Zn6TeSO4 (Cm, #8)
functional: MACE-MPA-0 (machine-learned potential)
vt (polycrystal): 2.355 km s⁻¹
Debye temperature derived from elastic moduli: 316.2 K

TiGeSi (Fdd2, #43)
functional: DFT-PBEsol
lattice parameter a: 4.875 Å
lattice constant b: 8.618 Å
cell length c: 8.354 Å

Ba3Zr2SnO9 (Cmmm)
functional: SevenNet-0 (machine-learned potential)
Voigt–Reuss–Hill shear modulus: 85.79 GPa
Hill Young's modulus EH: 215.6 GPa
maximum zone-centre vibrational frequency of the computational cell: 728.7 cm⁻¹

α-tantalum hemicarbide (P-3m1, #164), neutral carbon monovacancy (VC), (0001)-oriented, in-plane biaxial strain of -1.5%, supercell size 27 atoms
functional: DFT-PBEsol
mean radial shift ⟨Δr⟩ of the defect's first neighbours (negative if inward): 0.026 Å
largest displacement magnitude among host-lattice atoms: 0.034 Å

SnHf3O8 (tin hafnium oxide) (Immm, #71), (001) surface plane, 3.4 Å thick film
functional: DFT-PBEsol
E_vac − EF: 5.92 eV

MgZnO2 (P3m1), neutral Mg-on-Zn antisite, 36-atom cell, from the pure elements
functional: DFT-PBEsol
ΔEf: -2.40 eV

L12 TiZn3 (Pm-3m), (111) surface, 6.7 Å film
functional: DFT-PBEsol
γ_surf: 1.68 J/m^2

ordered W0.5Mo0.5N (P63/mmc, #194), tungsten-site titanium (TiW), 1 out of 8
functional: DFT-PBE
ΔE_sub: -3.20 eV

copper(I) chloride (P42/ncm, #138), atomically thin sheet, 1 monolayer
functional: DFT-HSE06
E_vac − E_CBM: 2.74 eV

VNbO4 (vanadium niobium oxide) (Imm2, #44), (100) surface plane, 8.0 Å thick film
functional: optB88-vdW
remark: doubtful: it includes the strain energy of another functional's geometry
γ_surf: 0.67 J/m^2

wurtzite CdS (P63mc), (10-10) surface, 7.3 Å film
functional: DFT-PBE
E_vac − E_CBM: 4.35 eV
experimental value: CdS (P63mc): electron affinity = 4.5 eV (approximate value)

ScBi2FeO6 (scandium bismuth iron oxide) (R3, #146), bismuth-site lead (PbBi) (site 1 of 2), 1 out of 6
functional: DFT (LDA)
remark: doubtful: it includes the strain energy of another functional's geometry
ΔE_sub: 0.25 eV

Mg4HfZrO8 (magnesium hafnium zirconium oxide) (C2/m, #12)
functional: rev-vdW-DF2
calculated maximum gap around the Fermi energy: 4.027 eV
calculated HOMO-LUMO gap: 4.027 eV

(001) rock-salt hafnium nitride surface, 6.8 Å thick film
functional: DFT-PBE
E_vac − EF: 2.31 eV
experimental value: HfN (Fm-3m): work function = 3.7 eV

Mo3WSe2Te6 (P3m1, #156), tungsten-site antimony (SbW), 1 out of 4
functional: DFT (LDA)
maximum site-projected spin moment: 0.151 μ_B

Hf3N2 (R3m)
functional: DFT-PBE
cell volume per atom: 14.1 A^3/atom

GaAlN2 (Cm), neutral Cu interstitial, 36-atom cell
functional: DFT-PBE
calculated maximum gap around the Fermi energy: 2.287 eV
calculated HOMO-LUMO gap: 0.000 eV

BiCu (P63/mmc), neutral Bi vacancy, 32-atom cell, Bi-rich
functional: MACE-MPA-0 (machine-learned potential)
ΔEf: 1.16 eV

AuCu3-type lanthanum tristannide
functional: DFT-PBE
remark: doubtful
average vF: 5.940 10⁵ m/s

Y2GeSiO7 (Cm, #8)
functional: DFT-PBEsol
conduction-band effective mass: 0.47 m0

hexagonal tantalum disilicide
functional: DFT-PBE
electronic density of states near the Fermi level (within about 0.2 eV): 0.338 states/eV per atom

PbSiGe2 (Cm, #8)
functional: DFT (LDA)
remark: doubtful: it includes the strain energy of another functional's geometry
formation energy per atom: 0.20 eV per atom

(11-20) CdSiN2 surface (R3m, #160), 9.5 Å thick film
functional: DFT-PBE
γ_surf: 0.17 J/m^2

LiSbTe2 (P-421m), (100) surface, 14.6 Å film
functional: rev-vdW-DF2
E_vac − E_CBM: 4.52 eV

ReSTe (F-43m), (001) surface, 5.1 Å film
functional: SCAN
E_vac − EF: 4.87 eV

Hf4C3N (R-3m, #166), carbon-site chlorine (ClC) (site 2 of 2), 1 out of 12
functional: DFT-PBE
electronic density of states near the Fermi level (within about 0.4 eV): 0.234 states/eV per atom

Ti2ZrHfGe2Si6 (C2, #5)
functional: PET-OMat-S (machine-learned potential)
formation energy per atom: -0.47 eV per atom

2H-SnS2 (P-3m1), sheet, 1 layer
functional: PBE+D3(BJ)
cleaving energy: 0.32 J/m^2

SiO2 (P1), Al substituting for Si (site 1 of 4), 1 in 8
functional: DFT-PBEsol
total spin magnetic moment of the cell: 1 μ_B
maximum site-projected spin moment: 0.229 μ_B

TaW2Mo2C5 (P3m1), neutral W vacancy (site 1 of 2), 40-atom cell
functional: DFT-r2SCAN
mean radial shift ⟨Δr⟩ of the defect's first neighbours (negative if inward): 0.105 Å
largest displacement magnitude among host-lattice atoms: 0.129 Å

TaSn4S10 (tantalum tin sulfide) (P-3m1, #164), neutral tin monovacancy (VSn) (site 2 of 2), supercell size: 45 atoms
functional: rVV10
mean radial shift ⟨Δr⟩ of the defect's first neighbours (negative if inward): -0.099 Å
largest displacement magnitude among host-lattice atoms: 0.216 Å

MgSiO3 (R3c)
functional: DFT-PBE
remark: without LO-TO splitting
highest Γ-point phonon frequency: 807 cm⁻¹
experimental value: MgSiO3 (R-3): highest zone-centre phonon = 802 cm⁻¹ (powder, 293 K, Raman spectroscopy)